## Mn(IO3)2 (P21)
DFT-r2SCAN results
largest local spin moment inside an integration sphere: 4.15 μB
splitting between spin-up and spin-down bands averaged over the top 1 eV of filled states: 0.033 eV
average spin splitting in the lowest 1 eV of unoccupied states: 0.033 eV
energy by which the best altermagnetic configuration is favored over the best non-altermagnetic one: 1.7 meV per magnetic atom
experiment: ordered moment = 4.47 μB (for Mn, 1.6 K, neutron powder diffraction)

## Br8 Li5 W1 (No. 65)
r²SCAN+U results
largest local spin moment inside an integration sphere: 2.11 μB

## monoclinic CuO<sub>6</sub>PdTe (C2/c, no. 15)
r²SCAN+U results
largest local spin moment inside an integration sphere: 0.76 μB
energy by which the best altermagnetic configuration is favored over the best non-altermagnetic one: -0.5 meV per magnetic atom

## monoclinic barium nickel chloride Ba<sub>2</sub>NiCl<sub>6</sub> (P2<sub>1</sub>/c, no. 14)
r²SCAN+U+rVV10 results
largest local spin moment inside an integration sphere: 1.68 μB
splitting between spin-up and spin-down bands averaged over the top 1 eV of filled states: 0.013 eV
average spin splitting in the lowest 1 eV of unoccupied states: 0.002 eV
energy by which the best altermagnetic configuration is favored over the best non-altermagnetic one: 0.4 meV per magnetic atom